Compound & Space group & Case & Functional & Result & measured \\
\hline
CaNiIn5 & P4/mmm & (113) surface, no spin & r²SCAN & work function 3.78 eV & - \\
cubic Ba2MnTeO6 & Fm-3m & - & r2SCAN+U & volume 13.9 Å3/atom & volume 13.91 Å³/atom (diffraction) \\
hexagonal Na2MgSn & P6_3/mmc & - & r²SCAN & volume 27.4 Å3/atom & volume 27.85 Å³/atom (293 K, diffraction) \\
MgMn2 & P63/mmc & - & r²SCAN & bulk elastic modulus 53 GPa & - \\
Na4SnO3 & Cc & - & HSE06 & calculated E_g (direct) 2.77 eV & - \\
MnNi3Ge2 & P63/mmc & - & r2SCAN+DMFT at 600 K with a fixed double counting, paramagnetic & paramagnetic DMFT band gap 0.0 eV; largest single-axis instantaneous local moment from dynamical mean-field theory 3.58 μ_B; long-lived local magnetic moment (DMFT) 3.40 μ_B & - \\
orthorhombic Sm4Pt3Zn & Pmm2 & - & r²SCAN & mass per unit volume 11.04 g/cm^3; energy relative to the most stable decomposition products 1 meV/atom; density of states at the Fermi energy 0.63 per eV per atom & - \\
SiI2Br & C2/m & (011) surface & r2SCAN+rVV10 & γ_surf 0.11 J m-2 & - \\